hexagonal LaCuZn in #194 (non-spin-polarized) was studied in r²SCAN, where its volume equals 21.5 Å^3/atom.
Within r²SCAN, tetragonal InPaF6 in #84 is found to have a volume of 17.6 Å^3/atom.
Within r²SCAN, tetragonal Rb2NiF5 in #123 is found to have a volume of 18.0 Å^3/atom.
Within r²SCAN, rhombohedral Mg2AlTaO6 in #146 is found to have a volume of 10.2 Å^3/atom.
Within r²SCAN, Na2RuNbO6 in C2/m is found to have a volume of 11.3 Å^3/atom.
Within PBE, Th2S3-type Ti2O3 in Pnma is found to have a volume of 9.2 Å^3/atom. When Ti2O3 (R-3c) is measured, the volume is 10.53 Å³/atom (diffraction).
orthorhombic UOs2Ga2 in #70 was studied in PBE, where its volume equals 18.7 Å^3/atom.
rhombohedral PbSnF6 in #148 was studied in HSE06, where its volume equals 14.1 Å^3/atom.
Cu4O3 in I41/amd was studied in r²SCAN, where its volume equals 11.8 Å^3/atom. Experimentally, Cu4O3 (I41/amd) has a volume of 12.09 Å³/atom (diffraction).
Within r²SCAN, Li2CuHfO4 in C2/m is found to have a volume of 10.3 Å^3/atom.
rhombohedral Fe5Co4Sn in #166 was studied in r²SCAN, where its volume equals 12.4 Å^3/atom.
Within r2SCAN+U, cubic Fe5Sc3O12 in #230 is found to have a volume of 10.9 Å^3/atom.
Within r2SCANh, monoclinic HfTi2O6 in #12 is found to have a volume of 11.4 Å^3/atom.
tetragonal rubidium pentafluoroaluminate (Rb2AlF5) in #123 was studied in r²SCAN, where its volume equals 18.0 Å^3/atom.
tetragonal cesium hydrosulfide (CsSH) in #87 was studied in r²SCAN, where its volume equals 26.3 Å^3/atom.
rhombohedral Tm2PtZn3 in #166 was studied in r²SCAN, where its volume equals 17.9 Å^3/atom.
Within HSE06, Ca2CdAs2 in Cmc21 is found to have a volume of 25.7 Å^3/atom. In experiments on it, the volume is 25.44 Å³/atom (296 K, diffraction).
Within r²SCAN, orthorhombic AuRh(CN)2 in #65 is found to have a volume of 13.5 Å^3/atom.
Within r2SCAN+rVV10, monoclinic PtPS in #15 is found to have a volume of 18.4 Å^3/atom.
tetragonal Pb2CrOsO6 in #123 was studied in r2SCAN+U, where its volume equals 12.2 Å^3/atom.
Within r²SCAN, orthorhombic vanadium dioxide (VO2) in #60 is found to have a volume of 9.7 Å^3/atom. When VO2 (P21/c) is measured, the volume is 9.84 Å³/atom (diffraction).
orthorhombic titanium monohydride (TiH) in #66 was studied in r²SCAN, where its volume equals 9.8 Å^3/atom.
rhombohedral Sb2Po2Te in #166 was studied in r2SCAN+D4, where its volume equals 34.2 Å^3/atom.
GdGaAl in P63/mmc was studied in PBE, where its volume equals 21.2 Å^3/atom.